First-principles data

Experimentally, TiC (Fm-3m) has a volume of 10.13 Å³/atom (diffraction). According to DFT-PBE, rock-salt TiC (Fm-3m) has a V/N of 10 Å³/atom.
According to DFT-PBE, rhombohedral Ga3B2P3Sb2 (R3m) (at p = 2 GPa) (remark: doubtful: the k-mesh, or the interpolation on it, may be too coarse) has a DOS within ~0.2 eV of EF of 0.114 states/eV per atom.
According to DFT-PBEsol, monoclinic InGaAl2Sb4 (Pm) (uniaxially strained by -1.5% along [001], zero transverse strain) has an average nearest-neighbor distance of 2.662 Å, a minimum first-shell distance around Al of 2.648 Å and a maximum distance from Al to its first-shell neighbors of 2.690 Å.
At the DFT (LDA) level, monoclinic Zn2TeS (Cm) shows a V/N of 23 Å³/atom.
According to DFT-PBE, a sheet of HfTiS2Se2 (+1% uniaxial strain along the shortest lattice vector) (remark: doubtful) has a valence band maximum below the vacuum level of 5.7 eV.
Measurements on Rb2NaYF6 (Fm-3m) find a volume of 17.59 Å³/atom (diffraction). According to revPBE, elpasolite Rb2NaYF6 (Fm-3m) has a V/N of 19 Å³/atom.
According to DFT-HSE06, monoclinic Sc8AlInN10 (P2/m) (+3% (001) biaxial strain) (remark: doubtful: the step to a band edge, which was taken from another method's bands, may not hold here) has a calculated band gap of 1.2 eV.
According to PET-OMAD-S (machine-learned potential), NaCl-type tin antimonide (+1% (001) biaxial strain) has a ΔE vs. the undeformed cell of 2.288 meV/atom and an average in-plane stress (tensile positive) of 1.272 GPa.